Simulation summary

Crystal  Symmetry  System  Theory  Remark  Result  measured
rock-salt aluminium arsenide  Fm-3m, No. 225  -  PBE+D3(BJ)  -  density of states N(E) averaged over approximately EF ± 0.2 eV 0.402 states/eV per atom; ⟨vF⟩ 7.444 10⁵ m/s  -
Mg2CaCl6  C2/m, No. 12  -  PBE+D3(BJ)  -  atomic volume 23.8 Å3/atom  -
HfZrV2S8  P1  -  HSE06  -  largest atomic spin magnetic moment 1.368 Bohr magnetons  -
In2AlP2Sb  Imm2, No. 44  -  PET-OMat-S (machine-learned potential)  -  atomic volume 27.5 Å3/atom  -
HfTa2C3  Cmcm, No. 63  -  PET-OMat-S (machine-learned potential)  without LO-TO splitting  top zone-centre optical mode 628 1/cm  -
beta-molybdenum diboride  -  Re_Mo, 12.5% Re  PBEsol  -  density of states N(E) averaged over approximately EF ± 0.4 eV 0.271 states/eV per atom  -
Si5C3Ge2  Cm, No. 8  -  PBE  -  unit cell dimension a 11.16 angstrom; lattice parameter b 3.333 angstrom; lattice constant c 8.569 angstrom; density 3.804 g/cm3; ⟨dNN⟩ 2.004 angstrom; lattice parameter β (conventional cell) 118.2 degrees  -
aluminium trichloride  C2/m, No. 12  free-standing 2D crystal, 3 layers  PBE+D3  -  electron affinity (EA) 2.53 eV  -
IrPtSi2  P2_1/m, No. 11  -  r²SCAN+SOC  -  density of states N(E) averaged over approximately EF ± 0.2 eV 0.123 states/eV per atom  -
AgInSn  P3m1, No. 156  (11-20) facet, 8.7 Å film  PBEsol  -  surface energy γ 0.54 J/m2  -
tungsten dinitride  P-6m2, No. 187  -  PBEsol  -  Voigt–Reuss–Hill shear modulus 240.4 GPa; VRH Young's modulus 595.0 GPa; elastic constant C11 616.2 GPa; elastic constant C12 193.6 GPa; elastic constant C13 213.7 GPa; elastic constant C33 1019 GPa  -
PdNiSi  P3m1, No. 156  (11-20) facet, 7.9 Å film  r²SCAN  -  density of states N(E) averaged over approximately EF ± 0.2 eV 0.555 states/eV per atom  -
Au  Fm-3m  -  PBEsol  -  density of states N(E) averaged over approximately EF ± 0.4 eV 0.329 states/eV per atom  -
lautite (CuAsS)  Pnma, No. 62  Ge_As, 1 in 8  PBEsol  -  density of states N(E) averaged over approximately EF ± 0.4 eV 0.187 states/eV per atom  -
Al  Fm-3m  -  PBEsol  -  density of states N(E) averaged over approximately EF ± 0.2 eV 0.406 states/eV per atom; ⟨vF⟩ 14.29 10⁵ m/s  -
TaNbN2  Imm2  Hf substituting for Ta, 1 in 9  SCAN  doubtful  net μ_spin per cell 0.406 Bohr magnetons; largest atomic spin magnetic moment 0.030 Bohr magnetons  -
Li2ZnGe  F-43m, No. 216  (110) facet, 6.5 Å film  LDA  -  workfunction 4.07 eV  -
AlTaN2O  Cc, No. 9  O_i^0, 40-atom cell  PBE  -  largest displacement magnitude among host-lattice atoms 0.347 angstrom  -
InGaAsSb  R3m, No. 160  V_Sb^0, 28-atom cell  PBE  doubtful: the moment doesn't fit the electron count, so bands are partly filled on this k-mesh  net μ_spin per cell 0.536 Bohr magnetons; largest atomic spin magnetic moment 0.027 Bohr magnetons  -
niobium monophosphide  I4_1md, No. 109  -  SCAN  doubtful: it includes the strain energy of another functional's geometry  ΔEf -1.08 eV per atom  -
HfSTe  P6_3mc, No. 186  free-standing 2D crystal, 3 layers  PBE  doubtful  workfunction 5.16 eV  -
β-trisilicon tetranitride  P6_3/m, No. 176  (0001) facet, 4.4 Å film  PBE  doubtful: it includes the strain energy of another functional's geometry  surface energy γ 2.82 J/m2  Si3N4 (phase not stated): mean surface energy = 1.8 J/m² (clean powder surface)
ordered Hf0.8Zr0.2N  Immm, No. 71  -  MACE-MPA-0 (machine-learned potential)  without LO-TO splitting  top zone-centre optical mode 468 1/cm  -
chalcopyrite lithium selenoindate  -  (110) facet, 4.2 Å film  revTPSS  doubtful: it includes the strain energy of another functional's geometry  surface energy γ 0.23 J/m2  -
Ag2PdSn  P2_1/m, No. 11  (010) facet, 9.4 Å film  SevenNet-l3i5 (machine-learned potential)  -  surface energy γ 0.64 J/m2  -
PtPd5Si3  Amm2, No. 38  (010) facet, 22.4 Å film  PBE  -  ⟨dNN⟩ 2.448 angstrom; vertical distance between the film's topmost and bottommost nuclei 20.91 angstrom; minimum interatomic distance 2.358 angstrom  -
BaS2  C2/c  As substituting for S, 25% As  r²SCAN  doubtful: the moment doesn't fit the electron count, so bands are partly filled on this k-mesh  net μ_spin per cell 0.732 Bohr magnetons; largest atomic spin magnetic moment 0.219 Bohr magnetons  -
nickel  I4/mmm, No. 139  -  MACE-MPA-0 (machine-learned potential)  -  atomic volume 10.9 Å3/atom  Ni (Fm-3m): volume = 10.94 Å³/atom (293 K, diffraction)
Ag  Fm-3m  (111) surface, 7.2 Å film  PBE  -  density of states N(E) averaged over approximately EF ± 0.2 eV 0.304 states/eV per atom  -
tetragonal silver gallium disulfide  -  (110) facet, 4.0 Å film  PBE  doubtful: it includes the strain energy of another functional's geometry  surface energy γ 0.26 J/m2  -
ferroelectric lithium metaniobate  R3c, No. 161  (11-20) facet, 7.7 Å film  HSE06@PBE  -  theoretical smallest direct gap 4.782 eV  bulk LiNbO3 (R3c): smallest direct gap = 3.8 eV (single crystal, optical absorption)
K4NaAgCl6  Cmmm, No. 65  -  PET-OMat-S (machine-learned potential)  -  bulk modulus 18 GPa  -